Computed values

Al3BAs3Sb (Amm2, #38), -3% axial strain along [001] at fixed cross-section / mTASK / calculated band gap 1.58 eV
IrPtCo6Si4 (Pm, #6), biaxial ε_∥ = -0.5%, (001) plane / r2SCAN / calculated band gap 0.00 eV
Fe3Ir2PdNi6 (Pmm2, #25), biaxial ε_∥ = -2.4%, (001) plane / HSE06 / calculated band gap 0.00 eV
Sr2PbTiO6 (P4mm, #99) / HSE06 / calculated band gap 2.16 eV
SrPbNb4O12 (P2/m, #10) / PBEsol / calculated band gap 2.41 eV
MgC2 (P42/mnm), +0.8% biaxial strain in the (001) plane / HSE06 / calculated band gap 3.81 eV
VTiTaGe3 (Imm2, #44) / LAK / calculated band gap 0.00 eV
silver aluminum sulfide (AgAlS2) (Ama2, #40) / B1WC / calculated band gap 1.30 eV; vs measured: AgAlS2 (chalcopyrite, I-42d): band gap = 3.13 eV
molybdenum diselenide (MoSe2) (P-6m2, #187) / DD-RSH-CAM / calculated band gap 1.86 eV; vs measured: MoSe2 (P-6m2): optical gap = 1.57 eV (film, 1 layer, 300 K, micro-photoluminescence)
CaInF6 (Fm-3m, #225), biaxial ε_∥ = -3%, (001) plane / PBEsol / calculated band gap 0.00 eV
L12 PdCu3, +2% axial strain in the [001] direction / PBEsol / calculated band gap 0.00 eV; vs measured: unstrained PdCu3 (Fm-3m): band gap = 0 eV (a metal, no gap)
GeCl2Br2 (C2/c), at 1.5 GPa / DD-RSH-CAM / calculated band gap 6.22 eV
Nb2PtNi3 (Pmm2, #25) / r2SCAN / calculated band gap 0.00 eV
MgAl2Nb6C3 (Cm, #8), ordering with Cm symmetry, 67% of pairs unlike / HSE06 / calculated band gap 0.00 eV
B2 iron monoaluminide, biaxial ε_∥ = +1.6%, (111) plane / rev-vdW-DF2 / calculated band gap 0.00 eV; vs measured: unstrained FeAl (Pm-3m): band gap = 0 eV (metallic, no gap)
zinc-blende Si0.5Ge0.5 / MGGAC / calculated band gap 1.24 eV; vs measured: Si0.5Ge0.5 (alloy, amorphous): optical gap = 1.45 eV (film, hydrogenated a-Si,Ge:H, about 50 at.% Ge, glow discharge, Tauc plot)
Au5Al (Pmmn, #59) / WC / calculated band gap 0.00 eV
LuCrRh6 (P4/mmm, #123) / SCAN / calculated band gap 0.00 eV
Ba3NiRu2Ir3As6 (F222), +2.4% biaxial strain in the (100) plane, other dimensions held / HISS / calculated band gap 0.00 eV
Y4Ag2ZnGa (R-3m, #166), [1-100], [11-20] shear strain component = +2.25% / HSE06 / calculated band gap 0.00 eV
beta-lead(II) oxide, under 0.5 GPa / r2SCAN+D3(BJ) / calculated band gap 2.42 eV; vs measured: PbO (massicot, Pbcm) at ambient pressure: band gap = 2.8 eV
HfIr (P4/mmm, #123) / HSE12s / calculated band gap 0.00 eV
C18H19I2FeN6O3S2 (Cc, #9) / RS-DDH / calculated band gap 2.42 eV
AsS2 (R-3m) / HSE06+D3(BJ) / calculated band gap 0.00 eV